At the LDA level, Cu4SiGeSe6 (space group Cm, #8) shows a calculated Eg of 0.00 eV.
At the HSE06 level, SrCo2B2N (space group I4/mmm) (at 5 GPa) (remark: without LO-TO splitting) shows a highest phonon wavenumber at q = 0 (without LO–TO splitting) of 1142 cm^-1.
According to rMS-RPBEl, InAlGa2S6 (space group Cm) has a calculated minimum direct band gap of 1.549 eV.
At the MACE-MPA-0+D3(BJ) (machine-learned potential) level, Mo2SSe3 (space group C2/m) shows an average volume per atom of 19.7 Å^3/atom.
At the rVV10 level, HfSe3 (space group P21/m, #11) (+1.5% strain along [010], no Poisson relaxation) (remark: without LO-TO splitting) shows a highest phonon wavenumber at q = 0 (without LO–TO splitting) of 261 cm^-1. Measurements on unstrained HfSe3 (type B, P21/m) find a highest zone-centre phonon of 296 cm⁻¹ (Ag diatomic stretching mode, Raman scattering).
At the r²SCAN level, Ga2B2N3Sb (space group R3m, #160) shows a density of states N(E) averaged over approximately EF ± 0.2 eV of 0.146 states/eV per atom.
At the PBEsol level, ordered Ga0.25Al0.75As (space group Pm, #6) shows a mean distance d_avg of the 4 nearest atoms from the As site of 2.458 angstrom.
According to r²SCAN, ordered In0.2Al0.8Sb (space group I-4m2, #119) ((001) in-plane biaxial strain of -1.6%) has a total (electronic + ionic) dielectric constant of 12.3.
At the PBEsol+U+SOC level, LaPdGa6 (space group P4/mmm, #123) shows a calculated Eg of 0.00 eV.
According to PBEsol, spinel Sn3N4 (space group Fd-3m) has an average volume per atom of 13.2 Å^3/atom.
According to PET-OMat-S (machine-learned potential), TiVNi2Si4 (space group P4/mmm, #123) has a second-order elastic constant C44 of 55.75 GPa and a Voigt-Reuss-Hill Poisson ratio ν_VRH of 0.356.
At the SG4 level, Nb6Cu3Ag (space group Amm2, #38) shows a calculated Eg of 0.00 eV.
At the LDA level, IrGe2 (space group Fm-3m) shows a lowest zone-centre optic mode frequency (negative when imaginary) of 169.8 cm^-1.
At the r²SCAN level, RhSi2 (space group Fm-3m) shows a formation energy per atom of -0.49 eV atom⁻¹.
According to HISS, TiMoRu6 (space group P4/mmm) has a calculated Eg of 0.00 eV.
At the optPBE-vdW level, CaAl2C2 (space group P-3m1) shows a reciprocal of the direction-averaged inverse hole effective mass of 0.475 mₑ, a GH of 108.4 GPa, a Hill-averaged Young's modulus of 251.9 GPa, a second-order elastic constant C11 of 294.2 GPa and a second-order elastic constant C12 of 54.70 GPa.
According to rMS-RPBEl, SnPbSeTe (space group C2, #5) has a ΔH_mix relative to Pb2SeTe (Pmm2) and Sn2SeTe (Pmm2) of 2.391 meV per atom.
At the LDA level, WTiS2Se2 (space group P-6m2, #187) (at the lattice parameters of WNbS2Se2) shows a density of states N(E) averaged over approximately EF ± 0.2 eV of 0.214 states/eV per atom.
According to r²SCAN, Ba2Rh2Si5Ge (space group Amm2, #38) has a mean bond length at the Si site for 4-fold coordination of 2.542 angstrom.
According to HSE06, Na2YBiO4 (space group P2/m, #10) (pressure: 5 GPa) has a calculated minimum direct band gap of 3.486 eV.
At the HSE06 level, Zr2S (space group P63/mmc, #194) shows a density of states N(E) averaged over approximately EF ± 0.2 eV of 0.305 states/eV per atom.
According to HSE06@PBE, RbYO2 (space group R-3m, #166) has a calculated Eg of 5.34 eV.
According to MACE-MPA-0 (machine-learned potential), Ge2Si3C2 (space group R3m) (at 4 GPa) has a lowest zone-centre optic mode frequency (negative when imaginary) of 40.45 cm^-1.
According to PBEsol, YScCu (space group P4/nmm, #129) has a lowest zone-centre optic mode frequency (negative when imaginary) of 82.54 cm^-1.
At the optB86b-vdW level, In4Te3 (space group R-3m, #166) shows an average volume per atom of 30.7 Å^3/atom. As measured, In4Te3 (Pnnm) has a volume of 31.62 Å³/atom (diffraction).
At the r²SCAN level, HfZr2TiO8 (space group I-42m, #121) ((001) in-plane biaxial strain of +2%) shows an energy relative to the unstrained structure of 13.92 meV per atom and an average in-plane normal stress (+ tensile, − compressive) of 9.844 GPa.
At the r²SCAN level, chalcopyrite AgAlSe2 (space group I-42d, #122) (uniaxial strain ε = +1% along [100]) shows a lowest zone-centre optic mode frequency (negative when imaginary) of 27.06 cm^-1, an average ε∞ of 6.097 and an orientationally averaged refractive index in the long-wavelength limit of 2.469. In experiments on unstrained AgAlSe2 (chalcopyrite, I-42d), the refractive index is 2.47.
At the MGGAC level, Ba3STe2 (space group P-3m1) shows a CBM effective mass of 0.42 mₑ.
According to r²SCAN, ordered Hf0.5Zr0.5Al2 (space group F-43m, #216) has a density of states N(E) averaged over approximately EF ± 0.2 eV of 0.320 states/eV per atom, an orientationally averaged unscreened plasma frequency of 1.579 eV and an orientation-averaged ρλ product of 70.26 10⁻¹⁶ Ω m².
According to r²SCAN, LaYRu2Ge2Si4 (space group Amm2) (remark: without LO-TO splitting) has a highest phonon wavenumber at q = 0 (without LO–TO splitting) of 432 cm^-1.
At the r²SCAN level, ordered Sr0.25Ca0.75O (space group Pm-3m, #221) shows a mass per unit volume of 3.834 g/cm^3, an average nearest-neighbour interatomic distance of 2.451 angstrom, a unit cell dimension a of 4.901 angstrom, a mean bond length at the Sr site for 6-fold coordination of 2.451 angstrom and a mean bond length at the Ca site for 6-fold coordination of 2.451 angstrom.
According to LDA+SOC, WSe4 (space group P4/mcc, #124) has a calculated Eg of 0.00 eV.